formula, space group, case, theory, atomic volume [Å³ per atom], experiment
TiSSe, P63mc, -, r2SCAN+D3(BJ), 21, -
Zr10Al6O, P-31m, -2.4% biaxial strain in the (11-20) plane, PET-MAD-S 1.6 (machine-learned potential), 19, -
Si4C3Ge, P63mc, uniaxial strain ε = -1.5% along [0001], DFT (PBEsol), 12, -
Mg3Sb2, P-3m1, -0.5% biaxial strain in the (11-20) plane, PET-OMat-S (machine-learned potential), 26, unstrained Mg3Sb2 (P-3m1): volume = 26.18 Å³/atom (diffraction)
Au4O3S3, C2, under biaxial strain of +1% in the (001) plane, PET-OMAD-S (machine-learned potential), 17, -
YAl4N5, R-3m, -, DFT (PBE), 10, -
CsRbClI, P4mm, under biaxial strain of -1.2% in the (001) plane, DFT (PBEsol), 46, -
ThPt2Ge2, P4/nmm, under biaxial strain of +2% in the (001) plane, r2SCAN+D3(BJ), 19, -
Bi2RuFeO6, R3, under biaxial strain of -2% in the (0001) plane, PET-OMat-S (machine-learned potential), 13, -
rock-salt niobium carbide, -, at 1.5 gigapascals, BLYP, 12, NbC (Fm-3m) at ambient pressure: volume = 11.16 Å³/atom (diffraction)
HfSnO4, P-4m2, -, SCAN, 11, -
TaMoCo4, F-43m, -, MACE-MPA-0 (machine-learned potential), 12, -